First-principles data

PBEsol gives Zr3Si3N8 (#146) a theoretical width of the largest electronic gap close to E_F of 2.416 eV and a theoretical gap between the highest occupied and lowest unoccupied levels of 2.416 eV.
r²SCAN gives a Hg-for-In substitution (HgIn) in In2Al2As3P (#42) (with 10% mercury) a theoretical width of the largest electronic gap close to E_F of 1.205 eV and a theoretical gap between the highest occupied and lowest unoccupied levels of 0.000 eV.
HSE06@PBE gives a neutral Hf-on-Sn antisite defect (HfSn) (site 2 of 2) in HfSn2GeO8 (#35) (supercell size: 24 atoms) a theoretical width of the largest electronic gap close to E_F of 4.164 eV and a theoretical gap between the highest occupied and lowest unoccupied levels of 4.164 eV.
mBJ gives Sc2CaSnO6 (R3) a theoretical width of the largest electronic gap close to E_F of 5.125 eV and a theoretical gap between the highest occupied and lowest unoccupied levels of 5.125 eV.
PBE gives a neutral missing O atom (VO) (4-fold site) in hexagonal lanthanum oxide (supercell size: 30 atoms) a theoretical width of the largest electronic gap close to E_F of 3.117 eV and a theoretical gap between the highest occupied and lowest unoccupied levels of 0.525 eV. Measurements on undoped La2O3 (P-3m1) find a band gap of 5.4 eV (single crystal, optical absorption edge).
PBEsol predicts that a Si-for-Al substitution (SiAl) in RbKAl2F8 (#65) (1 out of 4) has a theoretical width of the largest electronic gap close to E_F of 6.305 eV and a theoretical gap between the highest occupied and lowest unoccupied levels of 0.000 eV.
HSE03 gives In substituting for Sn in SnSi2O6 (C2) (1 in 4) a theoretical width of the largest electronic gap close to E_F of 4.437 eV, a theoretical gap between the highest occupied and lowest unoccupied levels of 0.000 eV, a cell spin magnetic moment of 1 μ_B and a max. atomic spin moment m_s of 0.141 μ_B.
PBEsol predicts that a neutral missing As atom (VAs) in GaAlPAs (#160) (supercell size: 28 atoms) has a theoretical width of the largest electronic gap close to E_F of 0.892 eV and a theoretical gap between the highest occupied and lowest unoccupied levels of 0.000 eV.
rSCAN predicts that a Sc-for-Sn substitution (ScSn) in SnSi3C4 (#156) ((0001) biaxial strain ε_∥ = +1.5% (ordered-cell indexing), 1 of 4 sublattice sites) has a theoretical width of the largest electronic gap close to E_F of 1.881 eV and a theoretical gap between the highest occupied and lowest unoccupied levels of 0.000 eV.
PBEsol predicts that β-silicon nitride has a theoretical width of the largest electronic gap close to E_F of 4.187 eV and a theoretical gap between the highest occupied and lowest unoccupied levels of 4.187 eV. As measured, Si3N4 (amorphous) has a band gap of 5.0 eV (298 K).
LDA gives an As-for-Te substitution (AsTe) (site 2 of 4) in GeBi4Te7 (#164) (with 14.3% arsenic) a theoretical width of the largest electronic gap close to E_F of 0.262 eV and a theoretical gap between the highest occupied and lowest unoccupied levels of 0.000 eV. Experiment gives undoped GeBi4Te7 (P-3m1) a band gap of 0.21 eV (electrical resistivity).
HSEsol predicts that Mg3HgO4 (Cmmm) has a theoretical width of the largest electronic gap close to E_F of 1.930 eV and a theoretical gap between the highest occupied and lowest unoccupied levels of 1.930 eV.